With DFT-HSE06, we obtain for RbCuHgF$_6$ (F-43m) a highest magnetic moment on any atom of 1.27 μ_B, a magnetization of 0.00 T and an energy by which FM order is favored over the best competing order of -28 meV per magnetic atom.

Calculations on SrEu(CO$_3$)$_2$ (R3m) with r2SCAN+rVV10 (remark: the magnetic order is undecided) yield a highest magnetic moment on any atom of 6.77 μ_B, a magnetization of 0.66 T and an energy by which FM order is favored over the best competing order of 1 meV per magnetic atom.

Calculations on Ac$_6$CoInGe (Immm) with DFT-r2SCAN yield a highest magnetic moment on any atom of 1.47 μ_B, a magnetization of 0.00 T, a magnitude of the spin polarization at the Fermi level of 0.0 % and an energy by which FM order is favored over the best competing order of -7 meV per magnetic atom.

Calculations on Rb$_2$VI$_2$Br$_4$ (Fmmm) with r2SCAN+rVV10 yield a highest magnetic moment on any atom of 1.08 μ_B, a magnetization of 0.00 T and an energy by which FM order is favored over the best competing order of -1 meV per magnetic atom.

With r2SCAN+U, we obtain for 3R-AgNiO2 (R-3m) a highest magnetic moment on any atom of 1.26 μ_B, a magnetization of 0.25 T and a magnitude of the spin polarization at the Fermi level of 100 %. In the lab, AgNiO2 (2H delafossite, charge-ordered tripled cell, P6322) shows an ordered moment of 1.552 μB (for Ni, 4 K, neutron powder diffraction).

Calculations on GdCuAl$_2$ (R-3m) with DFT-r2SCAN yield a highest magnetic moment on any atom of 7.35 μ_B, a magnetization of 1.24 T, a magnitude of the spin polarization at the Fermi level of 11 % and an energy by which FM order is favored over the best competing order of 22 meV per magnetic atom.

Calculations on CuMg$_3$O$_4$ (I4/mcm) with DFT-r2SCAN yield a highest magnetic moment on any atom of 0.55 μ_B, a magnetization of 0.00 T and an energy by which FM order is favored over the best competing order of -64 meV per magnetic atom.

With r2SCAN+rVV10, we obtain for SrPbMnO4 (I4mm) a highest magnetic moment on any atom of 2.41 μ_B, a magnetization of 0.00 T and an energy by which FM order is favored over the best competing order of -41.7 meV per magnetic atom.